## hexagonal lanthanum oxide
HSE06+D3 results
volume: 15.8 Å³ per atom
lab value: La2O3 (Ia-3): volume 18.62 Å³/atom (diffraction)

## δ-yttrium sulfide
optB86b-vdW results
lattice constant a: 10.152 Å
lattice constant b: 4.002 Å
lattice constant c: 17.536 Å
cell angle β: 98.66 degrees

## perovskite potassium nickel trifluoride
B3LYP results
volume: 13.3 Å³ per atom

## tetravanadium heptoxide (V4O7) (P-1)
HSE06+D3 results
lattice constant a: 5.480 Å
lattice constant b: 6.779 Å
lattice constant c: 6.907 Å
cell angle α: 63.56 degrees
cell angle β: 71.48 degrees
cell angle γ: 76.38 degrees
lab value: a = 5.504 Å (four-circle X-ray diffraction, on the paper's own axes)